Experimentally, KZnCO3F (P-6c2) has a volume of 13.02 Å³/atom (293 K, diffraction). With DFT (r2SCAN), we obtain for KZnCO3F (space group P-6c2) a volume per atom of 13.0 Å³ per atom.
With DFT (r2SCAN), we obtain for Bi$_{2}$InS$_{4}$ (space group #55) a volume per atom of 24.8 Å³ per atom.
In the lab, (H3O)In(HPO3)2 (P63mc) shows a volume of 11.31 Å³/atom (293 K, diffraction). Calculations on (H$_{3}$O)In(HPO$_{3}$)$_{2}$ (space group #186) with r²SCAN+rVV10 yield a volume per atom of 10.8 Å³ per atom.
Experiment gives PbHfS3 (Pnma) a volume of 23.40 Å³/atom (diffraction). Calculations on PbHfS$_{3}$ (space group #62) with DFT (r2SCAN) yield a volume per atom of 24.3 Å³ per atom.
Experiment gives Sc7BCl12 (R-3) a volume of 21.75 Å³/atom (diffraction). With DFT (r2SCAN), we obtain for Sc$_{7}$BCl$_{12}$ (space group #146) a volume per atom of 22.1 Å³ per atom.
Calculations on Y$_{2}$GeMoO$_{8}$ (space group #82) with DFT (r2SCAN) yield a volume per atom of 11.9 Å³ per atom.
When Dy6FeTe2 (P-62m) is measured, the volume is 26.18 Å³/atom (diffraction). With r²SCAN+rVV10, we obtain for Dy$_{6}$FeTe$_{2}$ (space group #189) a volume per atom of 26.2 Å³ per atom.
With DFT (r2SCAN), we obtain for Na4RuH6 (space group R-3c) a volume per atom of 12.1 Å³ per atom.
With DFT (r2SCAN), we obtain for CaCu$_{6}$O$_{8}$ (space group #225) a volume per atom of 12.8 Å³ per atom.
Calculations on RhTaO$_{4}$ (space group #109) with DFT (r2SCAN) yield a volume per atom of 11.2 Å³ per atom.
With DFT (r2SCAN), we obtain for Ag$_{6}$VF$_{12}$ (space group #148) a volume per atom of 14.9 Å³ per atom.
Calculations on Ba2IrO3 (space group Immm) with DFT (r2SCAN) yield a volume per atom of 17.4 Å³ per atom.
With r²SCAN+U, we obtain for NiFe$_{2}$(PO$_{4}$)$_{2}$ (space group #14) a volume per atom of 11.4 Å³ per atom.
As measured, AgNO3 (Pbca) has a volume of 12.97 Å³/atom (diffraction). With DFT (r2SCAN), we obtain for AgNO$_{3}$ (space group #160) a volume per atom of 12.2 Å³ per atom.
Calculations on β-YF3-type GdF$_{3}$ with DFT (r2SCAN) yield a volume per atom of 12.6 Å³ per atom.
Calculations on AgScZrS$_{4}$ (space group #74) with DFT (r2SCAN) yield a volume per atom of 22.1 Å³ per atom.
When Ho2Be2SiO7 (P-421m) is measured, the volume is 10.52 Å³/atom (diffraction). Calculations on melilite-type Ho$_{2}$Be$_{2}$SiO$_{7}$ with DFT (r2SCAN) yield a volume per atom of 10.4 Å³ per atom.
With r²SCAN+rVV10, we obtain for ordered Hg$_{0.5}$Zn$_{0.5}$Se (space group #31) a volume per atom of 25.4 Å³ per atom.
Experimentally, V3Se4 (C2/m) has a volume of 18.24 Å³/atom (diffraction). With DFT (r2SCAN), we obtain for V$_{3}$Se$_{4}$ (space group #12) a volume per atom of 19.4 Å³ per atom.
When KSrBe2(BO3)2F (P63/m) is measured, the volume is 11.38 Å³/atom (293 K, diffraction). With DFT (r2SCAN), we obtain for KSrBe$_{2}$(BO$_{3}$)$_{2}$F (space group #176) a volume per atom of 11.4 Å³ per atom.
With DFT (r2SCAN), we obtain for Sc3Zr5N8 (space group R-3m) a volume per atom of 11.8 Å³ per atom.
With DFT (r2SCAN), we obtain for Ca$_{2}$(CN$_{2}$)F$_{2}$ (space group #164) a volume per atom of 14.1 Å³ per atom.
Calculations on Li2VO(SO4)2 (space group I4cm) with r²SCAN+U yield a volume per atom of 12.1 Å³ per atom.
Calculations on Sr2Cu2US5 (space group C2/m, no. 12) with DFT (r2SCAN) yield a volume per atom of 21.8 Å³ per atom.